At the LDA level, rock-salt stannous sulfide (Fm-3m) shows a volume of 23.0 Å³/atom. Experimentally, it has a volume of 24.39 Å³/atom (diffraction). At the SevenNet-0 (machine-learned potential) level, Te (Pm-3m) shows a volume of 32.7 Å³/atom. In experiments on Te (P3121), the volume is 34.00 Å³/atom (diffraction). According to PBE, CuGe2 (I4/mmm) has a volume of 17.2 Å³/atom. At the LAK level, HfMoN₂ (P-6m2) shows a volume of 11.2 Å³/atom. At the PBE level, Ta2W3C2N3 (P3m1) shows a volume of 10.6 Å³/atom. According to MACE-MPA-0 (machine-learned potential), HgMnSSe (P3m1) (remark: not the ground state) has a volume of 26.7 Å³/atom. According to PBE, Gd₃InC (Pm-3m) has a volume of 24.7 Å³/atom. According to MACE-MPA-0 (machine-learned potential), TaTi3Si2Ge2 (Pmmm) has a volume of 15.8 Å³/atom. According to LDA, CoPt₂NiSi₄ (Pm) has a volume of 13.0 Å³/atom. According to PBE, Pd₂InSb (Pmma) (-2% equibiaxial strain in (010)) has a volume of 20.5 Å³/atom. At the PBEsol level, FeCoPtNi (Pm) (-0.75% uniaxial deformation along [100]) shows a volume of 11.9 Å³/atom. According to PBEsol, Ti₃C₂Al MAX phase has a volume of 12.4 Å³/atom. According to r2SCAN, Mn₂NF (R-3m) (remark: not the ground state; doubtful) has a volume of 11.9 Å³/atom. According to r2SCAN, Sr₂HfSiO₆ (Fm-3m) has a volume of 11.6 Å³/atom. At the PBE level, La₃Ni₃P₇ (Amm2) shows a volume of 17.3 Å³/atom. At the r2SCAN level, Ca₂In₃As₃ (P4mm) shows a volume of 24.3 Å³/atom. At the PBE level, PtCu₃ (Pm-3m) shows a volume of 13.0 Å³/atom. At the PBEsol level, In₃PAs₂ (Imm2) shows a volume of 27.3 Å³/atom. According to PBEsol, Sr₃GeS (P3m1) (+3% equibiaxial strain in (0001)) has a volume of 36.6 Å³/atom. At the PBE level, Fe₂CoZn₁₀ (Fmm2) shows a volume of 14.0 Å³/atom. At the PBE level, B₂NP (R3m) (-2% equibiaxial strain in (0001)) shows a volume of 8.6 Å³/atom. According to PET-OMat-S (machine-learned potential), Ti₂CN (Pmmn) has a volume of 9.9 Å³/atom. According to PBE, HoCr2Fe10 (Immm) has a volume of 12.6 Å³/atom. According to PBE, HfTaNb₂N₄ (P2/m) (at 5 GPa) has a volume of 10.8 Å³/atom. According to PBEsol, TaWGe₂Si₂ (C2) has a volume of 14.7 Å³/atom. At the LDA level, ordered In₀.₅Al₁.₅O₃ (R3) shows a volume of 9.3 Å³/atom. At the PET-MAD-S 1.6 (machine-learned potential) level, InAlPAs (R3m) (-2% biaxial strain in the (10-10) plane) shows a volume of 23.7 Å³/atom. At the PBE level, AgNiSn₂ (P-3m1) shows a volume of 20.3 Å³/atom. At the PBE level, beta-tritin tetranitride (P6₃/m) shows a volume of 17.2 Å³/atom. According to GFN1-xTB (tight binding), TiS₃ (titanium trisulphide) (P2₁/m) (+0.75% equibiaxial strain in (001)) has a volume of 16.4 Å³/atom. When unstrained TiS3 (P21/m) is measured, the volume is 18.12 Å³/atom (293 K, diffraction). At the PBEsol level, Li₄TiH₄ (I4/m) shows a volume of 9.7 Å³/atom. According to rigid-ion Morse (force field), cubic perovskite strontium titanium trioxide (+1.5% uniaxial deformation along [111]) has a volume of 12.2 Å³/atom. In experiments on unstrained SrTiO3 (Pm-3m), the volume is 11.91 Å³/atom (diffraction).